DFT results

## MoReS₄ (P6̄m2, no. 187)
PBE+D3(BJ) results
cell volume per atom: 16.9 Å³/atom

## ordered InSe₀.₂₅S₀.₇₅ (P3m1, no. 156)
PBE+D3(BJ) results
cell volume per atom: 27.1 Å³/atom

## Ti₂AlC MAX phase, at a pressure of 3 GPa
PBE results
cell volume per atom: 13.7 Å³/atom

## HfZrTi₂O₈ (I4̄, no. 82), +2.4% isotropic strain within the (001) plane
MACE-MPA-0 (machine-learned potential) results
cell volume per atom: 11.3 Å³/atom

## NaZn₂Ge₂ (I4/mmm, no. 139), uniaxial strain ε = +2% along [001]
MACE-MPA-0 (machine-learned potential) results
cell volume per atom: 20.0 Å³/atom

## BiSbO₄ (bismuth antimonate) (Cmmm, no. 65), at a pressure of 8 GPa
PBEsol results
cell volume per atom: 13.6 Å³/atom
measured: BiSbO4 (C2/c) at ambient pressure: volume 12.86 Å³/atom (293 K, diffraction)

## Ca₂InSb (Amm2, no. 38)
LDA results
cell volume per atom: 28.1 Å³/atom

## ordered Mg₀.₅Zn₀.₅O (R3̄m, no. 166), -1.5% isotropic strain within the (0001) plane
rev-vdW-DF2 results
cell volume per atom: 9.7 Å³/atom